formula & symmetry & system & lab value & theory & remark & result \\
\hline
WIrCu4 & F-43m & - & - & DFT-PBEsol & - & lowest q = 0 optical phonon frequency ν_opt (minus sign if imaginary) 95.32 cm-1 \\
Co2Ni2GeSi & P4mm, tetragonal & - & - & DFT (LDA) & - & density of states N(E) averaged over approximately EF ± 0.2 eV 1.204 states/eV per atom; largest atomic spin magnetic moment 0.001 Bohr magnetons \\
Sc4PtCu2Ga & R-3m & - & - & DFT-PBEsol & - & stiffness matrix element C33 193.0 GPa; stiffness matrix element C44 42.00 GPa; Poisson's ratio from the Hill-averaged bulk and shear moduli 0.317; longitudinal sound velocity vl (polycrystalline) 4.912 km s⁻¹; aggregate shear-wave velocity VS 2.543 km s⁻¹; Debye temperature derived from elastic moduli 328.6 K \\
α-CuGaO2 & - & - & band gap = 2.55 eV (powder, optical absorption) & B3LYP & - & computed band gap 2.85 eV \\
Zr9Pd11 & I4/m & - & - & DFT (LDA) & - & density of states N(E) averaged over approximately EF ± 0.4 eV 0.899 states/eV per atom \\
MgTiAu4 & Cmmm, orthorhombic & - & - & DFT (r2SCAN) & - & ΔHf -0.52 eV/atom \\
Sb4As2SeS2 & P1, triclinic & P1 order & - & HSEsol & - & computed band gap 0.00 eV \\
Nb4W5 & C2/m, monoclinic & - & - & PET-OMat-S (machine-learned potential) & - & lowest q = 0 optical phonon frequency ν_opt (minus sign if imaginary) 113.9 cm-1 \\
BaCuSO6 & P312 & - & - & DFT (r2SCAN) & - & density of states N(E) averaged over approximately EF ± 0.2 eV 0.423 states/eV per atom; spin polarization near the Fermi level 99.82 %; largest atomic spin magnetic moment 0.453 Bohr magnetons \\
NOCl & Pnma, orthorhombic & at 1 GPa & - & MACE-MPA-0+D3(BJ) (machine-learned potential) & - & V/N 18.6 Å³/atom \\
Nb3Mn & P4/nmm, tetragonal & - & - & PET-OMat-S (machine-learned potential) & not the ground state; without LO-TO splitting & highest Γ-point phonon frequency 230 cm-1 \\
CeBiTe & P4/nmm, tetragonal & -3% biaxial strain in the (100) plane & - & DFT-PBEsol & - & spin polarization near the Fermi level 86.71 %; largest atomic spin magnetic moment 0.674 Bohr magnetons; strain energy 14.86 meV atom⁻¹; average in-plane stress (tensile positive) -2.790 GPa \\
PdNiCuSn & Pmmm, orthorhombic & +3.6% shear strain between [001] and [010] & - & DFT (r2SCAN) & - & mean nearest-neighbour (NN) spacing 2.666 Å; distance from copper to the closest atom in its first coordination shell 2.666 Å; longest Cu–neighbour distance in the first coordination sphere 2.796 Å \\
Pb2STe & R3m, rhombohedral & +1% biaxial strain in the (0001) plane, other dimensions held & - & DFT (r2SCAN) & doubtful & harmonic mean of the directional hole effective masses 0.182 m_0 \\
YAu2GaAl & P4/nmm, tetragonal & +1.6% biaxial strain in the (001) plane & - & PET-MAD-S 1.6 (machine-learned potential) & - & V/N 19.7 Å³/atom \\
V4WC4N & R-3m, rhombohedral & - & - & TM & doubtful: it includes the strain energy of another functional's geometry & ΔHf -0.51 eV/atom \\
NaNiF3 & Pm-3m, cubic & - & - & DFT (r2SCAN) & - & volumetric mass density 3.820 g/cm³; mean nearest-neighbour (NN) spacing 2.123 Å; a-axis length 3.921 Å; ⟨dNN⟩ (Na site, 12-fold coordination) 2.773 Å \\
Hf2Ti2In & Pmmm, orthorhombic & +2% biaxial strain in the (001) plane, other dimensions held & - & DFT (r2SCAN) & - & density of states N(E) averaged over approximately EF ± 0.2 eV 0.965 states/eV per atom; average in-plane stress (tensile positive) 4.640 GPa \\
Y2Al3Si2 & C2/m & - & - & HISS & - & density of states N(E) averaged over approximately EF ± 0.2 eV 0.245 states/eV per atom \\
Mn2Ge & P6_3/mmc, hexagonal & no spin & - & HSE12s & doubtful: it includes the strain energy of another functional's geometry & energy difference ΔE with respect to the ferromagnetically initialised state 2951 meV per Mn atom \\
Zr3W2 & I4/mmm & -0.8% uniaxial strain along [001] & - & r²SCAN+SOC & - & density of states N(E) averaged over approximately EF ± 0.2 eV 1.425 states/eV per atom; strain energy 0.286 meV atom⁻¹; uniaxial stress (tension positive) -0.517 GPa \\
IrRh5Al8 & P2/m, monoclinic & - & - & DFT-PBEsol & - & density of states N(E) averaged over approximately EF ± 0.4 eV 0.426 states/eV per atom \\
Ag2TiS3 & Cmc2_1, orthorhombic & on the lattice of Ag2GeS3 & - & DFT (r2SCAN) & - & computed band gap 0.84 eV \\
TiAg2Al & Fm-3m, cubic & on the lattice of TiCu2Al & - & DFT (r2SCAN) & - & incompressibility 302 GPa \\